DFT results

| Crystal | Space group | Case | experiment | Functional | Remark | Volume [Å³/atom] |
|---|---|---|---|---|---|---|
| MgZnO2 | C2 | - | - | SevenNet-l3i5 (machine-learned potential) | - | 9.9 |
| 4H-BaMnO3 | - | biaxial ε∥ = -3%, (11-20) plane | unstrained BaMnO3 (R-3m): volume = 12.93 Å³/atom (diffraction) | DFT-PBEsol | not the ground state | 12.0 |
| HfTi2TaSi4 | Pmmm | at 8 GPa | - | MACE-MPA-0 (machine-learned potential) | - | 14.8 |
| CdZn3S2Te2 | Cmm2 | P2 order | - | PBE+D3(BJ) | - | 25.3 |
| beta-MgPd3 | Pm-3m | - | - | DFT-PBEsol | - | 14.9 |
| cubic BaZrO3 | Pm-3m | initially R3m | volume = 14.73 Å³/atom (diffraction) | DFT-PBEsol | - | 14.6 |
| CoAs2P2 | P21/c | - | - | DFT-PBE | - | 16.3 |
| TaNb3C2N2 | I4/mmm | - | - | DFT-r2SCAN | - | 11.0 |
| CaF2-type NiSi2 | - | - | volume = 13.17 Å³/atom (diffraction) | DFT-PBE | - | 13.5 |
| Pd3Au3Sb2 | R-3m | - | - | MACE-MPA-0 (machine-learned potential) | - | 18.7 |
| MgSnN2 | R3m | +3% uniaxial strain along [0001] | - | DFT-PBE | - | 14.8 |
| MgIr2Si | Fm-3m | - | - | DFT-r2SCAN | - | 13.4 |
| TiTaW2N4 | P3m1 | at 3 GPa | - | PET-OMAD-S (machine-learned potential) | - | 11.8 |
| CuAlO2 | I-42d | +1.6% biaxial strain in the (001) plane | unstrained CuAlO2 (R-3m): volume = 10.04 Å³/atom (diffraction) | SevenNet-0 (machine-learned potential) | - | 11.5 |
| Ge2Ga2Te5 | P-3m1 | - | - | DFT (LDA) | - | 25.1 |
| MnPt6Ni5 | P4/mmm | - | - | DFT-PBE | - | 13.6 |
| PdCo | R-3m | - | - | MACE-MPA-0 (machine-learned potential) | not the ground state | 13.5 |
| La4B2N5 | C2/m | +0.8% axial strain in the [100] direction | - | CHGNet 0.3.0 (machine-learned potential) | - | 15.2 |
| PbCdSSe | P3m1 | - | - | PET-OMat-S (machine-learned potential) | - | 33.1 |
| TiN | P63/mmc | - | TiN (Fm-3m): volume = 9.49 Å³/atom (diffraction) | DFT-PBEsol | - | 9.3 |
| Cr2Te3 | R-3 | - | Cr2Te3 (P-31c): volume = 24.27 Å³/atom (diffraction) | PET-OMat-S (machine-learned potential) | - | 25.3 |
| TiAg | Pm-3m | - | TiAg (P4/mmm): volume = 17.17 Å³/atom (diffraction) | DFT-PBEsol | - | 16.9 |
| In3GaSe4 | Cmmm | +3% uniaxial strain along [001] | - | DFT-PBEsol | - | 23.7 |
| CdGe2ZnO4 | P4mm | at a pressure of 3 GPa | - | optB88-vdW | - | 13.6 |